Ga2MoO4(SeO3)2 (Pnma): theory against experiment

Volume
- calculated, r2SCAN meta-GGA: 13.33 Å³/atom
- lab: 13.16 Å³/atom (293 K, diffraction)